Al₃Fe₁₁La₆ (I4cm) by DFT-r2SCAN → V/N 20.3 Å³ per atom
HfSnO4 (Pmma) by DFT-HSE06 → V/N 12.3 Å³ per atom
CrWV₂ (Immm) by DFT-r2SCAN → V/N 13.4 Å³ per atom
cubic HfB by DFT-r2SCAN → V/N 14.0 Å³ per atom
In₂Pd₂Rh₄C (P4/mmm) by DFT-r2SCAN → V/N 14.6 Å³ per atom
Sn₄Fe₃ (C2/m) by DFT-r2SCAN → V/N 19.1 Å³ per atom
SrMnSbF (P4/nmm) by DFT-r2SCAN → V/N 22.1 Å³ per atom
BiRhSb (P2₁/c) by vdW-DF-cx → V/N 23.1 Å³ per atom
MgHfN2 (R-3m) by DFT-r2SCAN → V/N 11.2 Å³ per atom
CaGeSe₂ (Pm) by r2SCAN+rVV10 → V/N 25.1 Å³ per atom
Al₂Ti₅C₂N (R-3m) by DFT-r2SCAN → V/N 12.9 Å³ per atom
CaAs2O6 (P-31m) by PBE0 → V/N 11.5 Å³ per atom
Co₈Mn₃Si₅ (Pm-3m) by DFT-r2SCAN → V/N 10.8 Å³ per atom
PdNiGe₂ (P2₁/m) by DFT-r2SCAN → V/N 14.7 Å³ per atom
Cu₃AsSe₂S₂ (Pmn2₁) by DFT-r2SCAN → V/N 19.6 Å³ per atom
PtSeS (P3m1) by r2SCAN+D4 → V/N 20.1 Å³ per atom
Sn₂RhNiCa₂ (Pmc2₁) by DFT-r2SCAN → V/N 21.3 Å³ per atom
Sc2Si2O7 (P21/c) by DFT-r2SCAN → V/N 11.7 Å³ per atom; vs measured: Sc2Si2O7 (C2/m): volume = 11.47 Å³/atom (diffraction)
ordered AlSb₀.₅P₀.₅ (P-4m2) by HSEsol → V/N 24.2 Å³ per atom
NiY₄S₃ (R-3m) by DFT (LDA) → V/N 20.1 Å³ per atom
V7Pd (I4/mmm) by DFT-r2SCAN → V/N 13.3 Å³ per atom
LiB₆C (Amm2) by DFT-r2SCAN → V/N 7.4 Å³ per atom
Ti₃ZrSr₄O₁₂ (I4mm) by DFT-r2SCAN → V/N 12.6 Å³ per atom
LiOH (P4/nmm) by HSE06+D3 → V/N 8.2 Å³ per atom; vs measured: volume = 9.08 Å³/atom (diffraction)
cinnabar-type HgSe (P3₂21) by r2SCAN+rVV10 → V/N 26.1 Å³ per atom; vs measured: HgSe (F-43m): volume = 27.98 Å³/atom (diffraction)
LiLaSe2 (R-3m) by DFT-HSE06 → V/N 25.9 Å³ per atom
B2 RhAl (Pm-3m) by DFT-r2SCAN → V/N 13.2 Å³ per atom
NdAsO₄ (I4₁/a) by DFT-r2SCAN → V/N 12.7 Å³ per atom
Ba3NF3 (Pm-3m) by DFT-r2SCAN → V/N 24.0 Å³ per atom
Rb2LiTbCl6 (Fm-3m) by DFT-r2SCAN → V/N 27.8 Å³ per atom
zeta-Mn2N (Pbcn) by DFT-r2SCAN → V/N 11.1 Å³ per atom
Na₂PbB₂O₆ (R-3) by DFT-r2SCAN → V/N 11.3 Å³ per atom